{"compound": "Fe6PdNi5", "space_group": "Cmmm, orthorhombic", "method": "EAM (force field)", "lowest zone-center optical phonon frequency (negative if imaginary) [cm^-1]": 122.3}
{"compound": "GaB4As5(100) slab", "space_group": "Imm2, orthorhombic", "system": "6.9 Å film", "method": "hybrid DFT (HSE06)", "E_vac − E_CBM [eV]": 4.5}
{"compound": "ZrRh8Sb2", "space_group": "Immm", "system": "(001) surface, 18.2 Å film", "method": "r2SCAN+SOC", "D(E) averaged from about 0.2 eV below to about 0.2 eV above EF [states/eV per atom]": 0.905}
{"compound": "BaCrP2O7", "space_group": "P-1", "system": "neutral O vacancy (site 3 of 7), 44-atom cell", "method": "hybrid DFT (HSE06)", "average outward movement of the atoms coordinating the defect site [Å]": -0.152, "largest displacement of a host atom [Å]": 0.157}
{"compound": "CoPSe", "space_group": "Pca21", "system": "As substituting for P, 1 in 8", "method": "DSH", "computed largest energy gap near the Fermi level [eV]": 1.930, "computed HOMO-LUMO gap [eV]": 1.930}
{"compound": "MoCoGe(001) slab", "space_group": "Pnma, orthorhombic", "system": "10.4 Å film", "method": "r2SCAN+rVV10", "computed bandgap [eV]": 0.0}
{"compound": "CoPd2", "space_group": "Immm", "system": "(010) surface, 9.2 Å film", "method": "AM05", "work function φ [eV]": 4.7}
{"compound": "KAuCl2", "space_group": "C2/m, monoclinic", "method": "DFT (PBEsol)", "remark": "doubtful", "hole conductivity effective mass (directional harmonic mean) [m0]": 1.983}
{"compound": "MgY2Rh4P3", "space_group": "C222, orthorhombic", "system": "phosphorus-site arsenic (8-fold site), 1 in 9", "method": "r2SCAN-L", "D(E) averaged from about 0.4 eV below to about 0.4 eV above EF [states/eV per atom]": 0.448}
{"compound": "layered antiperovskite Li7O2Br3", "space_group": "I4/mmm", "system": "neutral Br vacancy (12-fold site), 24-atom cell, from the pure elements", "method": "DFT (PBEsol)", "defect formation enthalpy ΔHf [eV]": 4.0}
{"compound": "PdZn5", "space_group": "P-62m, hexagonal", "system": "neutral missing zinc atom (next to 3 Pd and 9 Zn), 36-atom cell, Pd-rich", "method": "DFT (PBEsol)", "defect formation enthalpy ΔHf [eV]": 0.7}
{"compound": "Ti2Ni", "space_group": "Fd-3m, cubic", "measured": "formation enthalpy = -75.9 kJ/mol (solution calorimetry in liquid Al)", "method": "AM05", "remark": "doubtful: it includes the strain energy of another functional's geometry", "formation enthalpy [eV/atom]": -0.3}